Calculated properties

* copper germanide (space group P6_3/mmc), neutral antisite Cu on the Ge sublattice, 24-atom cell, Cu-rich: r²SCAN formation energy -0.01 eV
* Sc4GeN3 (space group P63/mmc), Pb substituting for Ge, 1 in 6: r2SCAN+SOC density of states within about 0.4 eV of the Fermi level 0.189 states/eV per atom
* Ag2Co2Cu (space group R3m): r²SCAN lattice constant a 2.672 Å, lattice constant c 33.54 Å
* CoHf3TaZr (space group Imm2): GAM net magnetic moment 0.11 μB per atom
* L12 titanium trialuminide (space group Pm-3m), Ni on the Ti site, 11.1% Ni: rMS-RPBEl density of states within about 0.4 eV of the Fermi level 0.460 states/eV per atom
* (1 0 0)-oriented CeCu2Si2 surface (space group I4/mmm), 4.0 Å film: LDA work function 4.08 eV
* wollastonite-type calcium metagermanate, Bi on the Ca site (site 3 of 3), 1 in 6: HSE06 (remark: doubtful: it includes the strain energy of another functional's geometry) substitution energy 7.06 eV
* (0 1 0)-oriented Hf2MoPtSi2 surface (space group Pmn2_1), 13.4 Å film: r²SCAN surface energy 2.69 J/m²
* Cd2HgS6Zn3 (space group Pm), neutral antisite Cd on the Zn sublattice (site 1 of 3), 24-atom cell, from the pure elements: BEEF-vdW (remark: doubtful: it includes the strain energy of another functional's geometry) formation energy 0.70 eV
* (0001)-oriented Fe4Mn surface (space group R-3m), 4.0 Å film: r²SCAN net magnetic moment 3.01 μB per atom
* Cd2Hg2Se5Zn (space group I-4m2): GGA-PBEsol volume 27.2 Å³ per atom
* (0 1 0)-oriented thallium triiodide surface (space group Pnma), 12.4 Å film: SevenNet-l3i5 (machine-learned potential) surface energy 0.02 J/m²
* VMo4Sn (space group Cmmm): MACE-MPA-0 (machine-learned potential) transverse speed of sound in a polycrystal 2.440 km/s, elastic Debye temperature 323.8 K
* spinel Ge2N4Sn: r²SCAN energy of mixing from Ge3N4 and Sn3N4 in the Fd-3m structure 35.48 meV/atom, Poisson's ratio (Hill average) 0.248, Vickers hardness (empirical estimate) 20.21 GPa, longitudinal speed of sound in a polycrystal 7.619 km/s, transverse speed of sound in a polycrystal 4.410 km/s, elastic Debye temperature 654.7 K
* CdAt2 (space group R-3m), sheet, 3 layers: LDA theoretical smallest direct gap 1.399 eV
* (0001)-oriented Al2Ni2Zn surface (space group P-3m1), 4.9 Å film: GGA-PBEsol work function 4.48 eV
* (0 0 1)-oriented NbPd8Ti2 surface (space group C2/m), 6.0 Å film: GGA-PBEsol work function 4.19 eV
* Hf2RhTi3 (space group R-3m), Ru on the Rh site, 1 in 4: SevenNet-l3i5 (machine-learned potential) substitution energy 0.28 eV
* (10-10)-oriented Cu2MgPd3 surface (space group P-3m1), 14.7 Å film: GGA-PBEsol theoretical band gap 0.00 eV
* CsSe3YZn (space group Cmcm), N on the Se site (4-fold site), 1 in 18: GGA-PBEsol substitution energy 2.92 eV
* AsS (space group C2/m): optB88-vdW density of states within about 0.4 eV of the Fermi level 0.120 states/eV per atom
* Hf2Sn (space group I4/mmm): vdW-DF-C09 (remark: doubtful: it includes the strain energy of another functional's geometry) formation energy -0.35 eV per atom
* B3CFeMn3 (space group Pm): r²SCAN mean distance from B to its 2 nearest neighbours 1.744 Å, mean distance from C to its 2 nearest neighbours 1.673 Å
* (0 1 0)-oriented CoGe2Zr2 surface (space group C2/m), 3.9 Å film: SevenNet-0 (machine-learned potential) surface energy 1.75 J/m²
* Ba2Pd6SbSn (space group C2/m): r²SCAN lattice constant a 12.92 Å, lattice constant b 5.769 Å, lattice constant c 8.763 Å
* Al3CuRu2 (space group P4/nmm): SevenNet-l3i5 (machine-learned potential) bulk modulus 173 GPa
* Ga7Te10 (space group R32): optB86b-vdW (remark: doubtful: it includes the strain energy of another functional's geometry) formation energy -0.29 eV per atom [measured: formation enthalpy -0.584 eV per atom (relying on a tabulated enthalpy of Ga₂Te₃, at 298 K, by the electromotive force method)]
* (1 1 0)-oriented Hf3Mn2Pd surface (space group P4/mmm), 4.5 Å film: r²SCAN net magnetic moment 0.73 μB per atom
* (1 1 0)-oriented Mo3Nb2 surface (space group P4/mmm), 9.0 Å film: r²SCAN surface energy 2.76 J/m²
* Ir3Ru (space group I4/mmm), Pt on the Ir site (site 2 of 2), 1 in 24: GGA-PBEsol density of states within about 0.4 eV of the Fermi level 0.897 states/eV per atom
* (0 1 0)-oriented F3In2 surface (space group C2/m), 8.6 Å film: GGA-PBEsol ionization potential 5.11 eV
* ZrGa2Al (space group I-4m2), neutral Ga-on-Al antisite, 36-atom cell, from the pure elements: GGA-PBEsol formation energy 0.02 eV